Q: What does DFT-HSE06 give for RbHSe (rubidium hydroselenide) in P21/m, #11?
A: The atomic volume is 30 A^3/atom.

Q: What does PBEsol+DMFT give for Hf6N2TiZr in I4/mmm, #139?
A: The largest screened d-shell local moment in the paramagnetic phase is 0.417 μB, the maximum short-time (τ = 0) d-shell moment is 1.676 μB and the quasiparticle mass renormalization is 1.110.

Q: What does TASK give for MgTe (magnesium telluride) in P42/mnm, #136?
A: The median optical transition energy is 7.214 eV.

Q: What does DFT-HSE06 give for Ag2BiIn5Ni2 in P3m1, #156?
A: The computed bandgap energy is 0.0 eV.

Q: What does r²SCAN+D3(BJ) give for Bi8O2Se3Te in Pm, #6?
A: The mass per unit volume is 8.334 g/cm^3, the average distance from each atom to its closest neighbor is 2.663 Å, the a-axis lattice constant is 7.645 Å, the cell length b is 4.077 Å, the length of lattice vector c is 13.54 Å and the conventional unit-cell parameter β is 102.4 degrees.

Q: What does DFT-PBEsol give for SnSi5C2 in Pmm2 (+5.4% shear strain between [010] and [100])?
A: The electronic density of states near the Fermi level (within about 0.2 eV) is 0.283 states/eV per atom, the total energy per atom referenced to zero strain is 7.893 meV per atom and the σ_shear is 3.285 GPa.

Q: What does DFT-r2SCAN give for NdSb2O4Cl in P4/mmm?
A: The atomic volume is 16 A^3/atom.

Q: What does MACE-MPA-0 (machine-learned potential) give for S4SeSr5 in C2/m, #12?
A: The Voigt–Reuss–Hill shear modulus is 31.32 GPa, the VRH-averaged elastic modulus E is 76.58 GPa, the Poisson's ratio ν_H in the Hill approximation is 0.223, the longitudinal acoustic velocity (polycrystalline average) is 4.833 km/s, the polycrystalline transverse sound velocity is 2.887 km/s and the elastic Debye temperature θ_D is 311.4 K.

Q: What does DFT-r2SCAN give for V4Re in I4/m?
A: The mass per unit volume is 9.608 g/cm^3, the average distance from each atom to its closest neighbor is 2.589 Å, the a-axis lattice constant is 6.726 Å, the length of lattice vector c is 2.980 Å and the mean bond length between the V site and its 14 nearest neighbours is 2.769 Å.

Q: What does HSE12 give for MnNb3 in P4/nmm, #129 (remark: not the ground state)?
A: The net spin moment is 1.0 Bohr magnetons per atom.

Q: What does rSCAN give for HfPdRhZn in I-4m2, #119?
A: The electronic density of states near the Fermi level (within about 0.2 eV) is 0.301 states/eV per atom and the average band velocity magnitude at E_F is 6.722 10⁵ m/s.

Task: estimate the r²SCANh result for Al5PSb4 in I-4, #82 (at 1.5 gigapascals).
Answer: computed bandgap energy 1.9 eV

Q: What does SevenNet-0 (machine-learned potential) give for InRuO3 in Pnma?
A: The incompressibility is 156 GPa.

Q: What does vdW-DF-cx give for Pt2SSe5V in P3m1, #156?
A: The net spin moment is 0.1 Bohr magnetons per atom.

Q: What does PET-OMat-S (machine-learned potential) give for Ge4N8SiSn in I-4, #82?
A: The incompressibility is 178 GPa.

Q: What does PET-OMAD-S (machine-learned potential) give for InVO4 (indium orthovanadate) in I41/a, #88?
A: The atomic volume is 11 A^3/atom.
Experimentally, InVO4 (Cmcm) has a volume of 13.53 Å³/atom (diffraction).

Q: What does SCAN+rVV10 give for Co4SnZn3 in I4/mmm, #139 (with the lattice vectors of Rh4Zn3Sn)?
A: The electronic density of states near the Fermi level (within about 0.2 eV) is 0.545 states/eV per atom.

Task: estimate the DFT-r2SCAN result for Pt3RuSi4Y2 in P-4m2, #115.
Answer: computed bandgap energy 0.0 eV

Q: What does TM give for Pt3S8Sn in C2/m, #12?
A: The computed bandgap energy is 0.9 eV.

Q: What does DFT-HSE06 give for GaInP2 in P3m1, #156 (under biaxial strain of +1.5% in the (0001) plane)?
A: The computed E_g^dir is 1.308 eV.
When unstrained GaInP2 (alloy, F-43m) is measured, the band gap is 1.9 eV (295 K).

Task: estimate the optB88-vdW result for FeNi2Te4 in C2/m, #12.
Answer: electronic density of states near the Fermi level (within about 0.2 eV) 0.799 states/eV per atom, degree of spin polarisation around E_F -16.61 % and largest atomic spin magnetic moment 0.674 μB

Task: estimate the DFT-HSE06 result for β-magnesium molybdate (under biaxial strain of -1.5% in the (001) plane).
Answer: computed E_g^dir 5.346 eV, total energy per atom referenced to zero strain 3.910 meV per atom and mean in-plane stress (negative in compression) -2.848 GPa
Experiment gives unstrained MgMoO4 (C2/m) a band gap of 4.97 eV (single crystal, optical absorption edge).

Task: estimate the DFT-PBEsol result for AgCu6Ni in P2/m, #10 (at 5 gigapascals).
Answer: computed bandgap energy 0.0 eV

Task: estimate the DFT-PBEsol result for L12 Pt3Sn in Pm-3m, #221 (uniaxial strain ε = +1% along [111]).
Answer: atomic volume 16 A^3/atom
Measurements on unstrained Pt3Sn (Pm-3m) find a volume of 16.00 Å³/atom (diffraction).

Q: What does DFT-HSE06 give for Al2C2Cr3Nb in P3m1, #156?
A: The atomic volume is 12 A^3/atom.

Task: estimate the DFT-PBEsol result for Hg2MgSTe2 in P3m1, #156.
Answer: elastic stiffness c44 11.69 GPa, Poisson's ratio ν_H in the Hill approximation 0.352, longitudinal acoustic velocity (polycrystalline average) 3.095 km/s, polycrystalline transverse sound velocity 1.478 km/s and elastic Debye temperature θ_D 158.3 K

Q: What does SevenNet-0 (machine-learned potential) give for In5AlP3Sb3 in P3m1?
A: The atomic volume is 30 A^3/atom.

Task: estimate the TM result for Br4HgTi2 in C2/m, #12.
Answer: computed E_g^dir 0.309 eV

Task: estimate the DFT-PBEsol result for NZr3 in P6322, #182.
Answer: Voigt–Reuss–Hill shear modulus 63.22 GPa, VRH-averaged elastic modulus E 165.3 GPa, elastic stiffness c11 224.4 GPa, elastic stiffness c12 112.0 GPa, elastic stiffness c13 91.13 GPa and elastic stiffness c33 247.6 GPa

Task: estimate the DFT-HSE06 result for Al3Hf3Ni2Rh in P-62m, #189.
Answer: computed bandgap energy 0.0 eV

Task: estimate the DFT-r2SCAN result for Hg3Mn4S3Te4 in R3m.
Answer: net spin moment 1.4 Bohr magnetons per atom

Task: estimate the DFT-PBEsol result for epsilon1-tricopper germanide in Pmmn, #59 (uniaxial strain ε = +1.6% along [010]).
Answer: electronic density of states near the Fermi level (within about 0.2 eV) 0.272 states/eV per atom, total energy per atom referenced to zero strain 0.781 meV per atom and stress along the uniaxial loading direction (positive for tension) 1.554 GPa